Computed values

Q: What does r²SCAN give for Co4RhNiAl6 (Imm2) (remark: doubtful: the average over energy may be far from the value at the Fermi level itself, and can even change the other way)?
A: The density of electronic states g(E) within roughly 0.4 eV on either side of the Fermi level is 0.341 states/eV per atom.

Q: What does HSE06+D3(BJ) give for trigonal HfTaSnS₆ (P3m1)?
A: The density of electronic states g(E) within roughly 0.4 eV on either side of the Fermi level is 0.188 states/eV per atom.

Task: estimate the GGA-PBEsol result for a Cd substitutional on Sc in monoclinic Li₂ScMnS₄ (P2/m) (1 of 4 replaced).
Answer: density of electronic states g(E) within roughly 0.4 eV on either side of the Fermi level 0.244 states/eV per atom, DOS spin polarization near EF 60.48 %, net spin magnetic moment per cell 14.99 μB and largest local magnetic moment (spin contribution) 3.441 μB

Q: What does r²SCAN+SOC give for a Zr substitutional on Nb in trigonal HfNb₂C₃ (P3̄m1) (1 of 8 replaced)?
A: The density of electronic states g(E) within roughly 0.4 eV on either side of the Fermi level is 0.276 states/eV per atom.

Q: What does DFT-LDA give for Sn substituting for Ti in C54 TiSi2 (Fddd) (1 in 12)?
A: The density of electronic states g(E) within roughly 0.4 eV on either side of the Fermi level is 0.393 states/eV per atom.

Task: estimate the r²SCAN+D3(BJ) result for an In substitutional on vanadium in trigonal HfVS₄ (P3̄m1) (1 of 6 replaced).
Answer: density of electronic states g(E) within roughly 0.4 eV on either side of the Fermi level 0.338 states/eV per atom, DOS spin polarization near EF 81.55 %, net spin magnetic moment per cell 4.122 μB and largest local magnetic moment (spin contribution) 1.354 μB

Q: What does BEEF-vdW give for monoclinic CaCu₄In₈ (C2/m)?
A: The density of electronic states g(E) within roughly 0.4 eV on either side of the Fermi level is 0.343 states/eV per atom.

Task: estimate the HSE03 result for a neutral In monovacancy (site 1 of 2) in orthorhombic AgCuIn₄ (Cccm) (supercell size: 36 atoms) (remark: doubtful).
Answer: density of electronic states g(E) within roughly 0.4 eV on either side of the Fermi level 0.324 states/eV per atom

In the lab, Fe0.5Ni0.5 (alloy, Fm-3m) shows an ordered moment of 2.54 μB (single crystal, for Fe, 300 K, disordered, neutron scattering).
Q: What does r²SCAN+rVV10 give for L10 NiFe (P4/mmm)?
A: The density of electronic states g(E) within roughly 0.4 eV on either side of the Fermi level is 0.608 states/eV per atom, the DOS spin polarization near EF is -58.20 %, the largest local magnetic moment (spin contribution) is 2.946 μB and the atomic orbital magnetic moment (most magnetic element) is 0.044 μB.

Task: estimate the GGA-PBEsol result for a neutral Si monovacancy (6-fold site) in hexagonal Ni₂Si₃ (P6₃/mmc) (supercell size: 40 atoms).
Answer: density of electronic states g(E) within roughly 0.4 eV on either side of the Fermi level 0.339 states/eV per atom

Task: estimate the MVS result for a Te substitutional on Sb (site 3 of 3) in triclinic In₈As₃Sb₅ (P1̄) (with 20% tellurium).
Answer: density of electronic states g(E) within roughly 0.4 eV on either side of the Fermi level 0.350 states/eV per atom

Q: What does GGA-PBEsol give for Cu substituting for Ni in RhPt9Ni2 (P4/mmm) (1 in 8)?
A: The density of electronic states g(E) within roughly 0.4 eV on either side of the Fermi level is 1.488 states/eV per atom, the DOS spin polarization near EF is -14.85 %, the net spin magnetic moment per cell is 11.03 μB and the largest local magnetic moment (spin contribution) is 0.688 μB.

Q: What does r²SCAN give for a Ta substitutional on Ti in tetragonal Ti₂Al₅ (I4/mmm) (1 of 10 replaced)?
A: The density of electronic states g(E) within roughly 0.4 eV on either side of the Fermi level is 0.639 states/eV per atom.

Q: What does r²SCAN+rVV10 give for a Rh substitutional on Ta in 2H-TaS₂ (1 of 8 replaced) (remark: doubtful: the cells may differ in a second way, such as a distortion that only some of them made, so their differences needn't come from the stated change)?
A: The density of electronic states g(E) within roughly 0.4 eV on either side of the Fermi level is 0.368 states/eV per atom.

Task: estimate the r²SCAN result for a neutral Cu vacancy in PtNiCuAl (Pmmm) (32-atom cell).
Answer: density of electronic states g(E) within roughly 0.4 eV on either side of the Fermi level 0.359 states/eV per atom

Task: estimate the MS-B86bl result for a neutral Zn monovacancy in tetragonal HfRhPtZn (I4̄m2) (supercell size: 32 atoms).
Answer: density of electronic states g(E) within roughly 0.4 eV on either side of the Fermi level 0.321 states/eV per atom

Q: What does HSE give for a Zr substitutional on Y (site 1 of 2) in tetragonal LaY₄In₅ (P4/mmm) (1 of 16 replaced)?
A: The density of electronic states g(E) within roughly 0.4 eV on either side of the Fermi level is 0.471 states/eV per atom.

Task: estimate the DFT-LDA result for Mo substituting for Zr in Sc3ZrSn2N2 (P3m1) (1 in 4).
Answer: density of electronic states g(E) within roughly 0.4 eV on either side of the Fermi level 0.405 states/eV per atom

Q: What does GGA-PBEsol give for a neutral Ru monovacancy (14-fold site) in tetragonal Ru₃IrCu₂Al₆ (P4/mmm) (supercell size: 48 atoms)?
A: The density of electronic states g(E) within roughly 0.4 eV on either side of the Fermi level is 0.449 states/eV per atom.

Q: What does GGA-PBEsol give for tetragonal BaNb₄O₆ (P4/mmm)?
A: The density of electronic states g(E) within roughly 0.4 eV on either side of the Fermi level is 0.265 states/eV per atom.

Task: estimate the r²SCAN result for AmSb (R-3m).
Answer: density of electronic states g(E) within roughly 0.4 eV on either side of the Fermi level 1.837 states/eV per atom and largest local magnetic moment (spin contribution) 6.499 μB

Task: estimate the HISS result for tetragonal Cr₂CoB₂ (P4/mbm) (remark: doubtful: the cells may be in different spin or electronic states, so their differences needn't come from the stated change).
Answer: density of electronic states g(E) within roughly 0.4 eV on either side of the Fermi level 0.250 states/eV per atom, DOS spin polarization near EF 19.78 % and largest local magnetic moment (spin contribution) 2.207 μB

Experimentally, USbTe (P4/nmm) has an ordered moment of 1.93 μB (tetragonal P4/nmm, single crystal, for U, magnetization).
Q: What does HSE give for USbTe (P4/nmm)?
A: The density of electronic states g(E) within roughly 0.4 eV on either side of the Fermi level is 0.454 states/eV per atom, the DOS spin polarization near EF is 61.07 % and the largest local magnetic moment (spin contribution) is 2.613 μB.

Task: estimate the MS-B86bl result for a neutral Hf-on-Ga antisite in trigonal HfVGaN (P3̄m1) (supercell size: 32 atoms).
Answer: density of electronic states g(E) within roughly 0.4 eV on either side of the Fermi level 0.520 states/eV per atom